| formula | space group | lab value | functional | remark | magnetic moment per atom [μ_B/atom] |
|---|---|---|---|---|---|
| FeAlB4 | P6/mmm | - | r²SCAN | - | 0.00 |
| HfCrSn2 | Immm | - | r²SCAN | - | 0.00 |
| HgSbSe | R3̄m, no. 166 | - | r²SCAN+D4 | - | 0.00 |
| InAsSe₃ | Pmn2₁, no. 31 | - | r²SCAN+rVV10 | - | 0.00 |
| YAl3S6 | Pa-3 | - | r²SCAN+rVV10 | - | 0.00 |
| Au₂(O₂)F₆ | P2₁, no. 4 | - | r²SCAN+rVV10 | the magnetic order is undecided | 0.03 |
| CuFe5O8 | P2/c | Cu0.5Fe2.5O4 (alloy, Fd-3m): saturation moment per atom 0.7 μB (saturation magnetization at 10 K) | HSE | - | 0.00 |
| Y4RhPt6Ge6 | Im-3m | - | revTPSS | - | 0.00 |
| SrSnO2 | P21/c | - | r²SCAN | - | 0.00 |
| MnZrGeN₃ | P4/nmm, no. 129 | - | r²SCAN | - | 0.00 |
| FeTiB₂O₆ | C2/c, no. 15 | - | r²SCAN+U | - | 0.00 |
| Ca₃Ti₃Cu₄ | Pmmn, no. 59 | - | r²SCAN | - | 0.00 |